DFT results

PET-OMat-S (machine-learned potential) run on NiIr4 in #166, under biaxial strain of -3% in the (0001) plane finished: lowest zone-center optical phonon frequency (negative if imaginary) = 65.26 cm^-1
SOGGA run on CaMgScIn in F-43m finished: lowest zone-center optical phonon frequency (negative if imaginary) = 127.8 cm^-1
PET-OMAD-S+D3(BJ) (machine-learned potential) run on ScRbPH in #186 finished: lowest zone-center optical phonon frequency (negative if imaginary) = 57.15 cm^-1
rVV10 run on GeNb3C3Sn in #25 finished: lowest zone-center optical phonon frequency (negative if imaginary) = 34.71 cm^-1
r²SCAN run on InTi3 in #139, +2% [001] uniaxial strain, lateral dimensions fixed finished: lowest zone-center optical phonon frequency (negative if imaginary) = 125.6 cm^-1
r²SCAN run on Mg2SrSe3 in #71, in the unit cell of CaMg2Se3 finished: lowest zone-center optical phonon frequency (negative if imaginary) = 58.88 cm^-1, mean high-frequency relative permittivity = 5.616, long-wavelength index of refraction (isotropic average) = 2.370
GGA-PBEsol run on SnPbTi2Zr2 in #107 finished: lowest zone-center optical phonon frequency (negative if imaginary) = 76.42 cm^-1
r²SCAN run on Sn4CuPd2 in #166 finished: lowest zone-center optical phonon frequency (negative if imaginary) = 50.46 cm^-1
r²SCAN run on CdK2Te2 in #72 finished: lowest zone-center optical phonon frequency (negative if imaginary) = 45.64 cm^-1, mean high-frequency relative permittivity = 4.489, long-wavelength index of refraction (isotropic average) = 2.119
r²SCAN run on Ruddlesden-Popper Sr2TiO4 in I4/mmm, +1% biaxial strain in the (110) plane finished: lowest zone-center optical phonon frequency (negative if imaginary) = 109.0 cm^-1, lattice thermal conductivity (κxx + κyy + κzz)/3 at room temperature = 5.766 W/m·K, phonon thermal conductivity perpendicular to the c-axis at room temperature = 6.433 W/m·K, lattice thermal conductivity parallel to c (300 K) = 4.433 W/m·K, κl,avg (300 K, no isotope scattering) = 5.786 W/m·K; vs experiment: Sr2TiO4 (I4/mmm): thermal conductivity = 2.9 W/(m K) (film, 200 nm, along c, 295 K, time-domain thermoreflectance)
HSE run on TlCs4I4Cl in #79, -0.8% axial strain in the [100] direction finished: lowest zone-center optical phonon frequency (negative if imaginary) = 24.86 cm^-1
GGA-PBEsol run on Mg2HgZnS4 in P3m1, at 4 GPa finished: lowest zone-center optical phonon frequency (negative if imaginary) = 21.49 cm^-1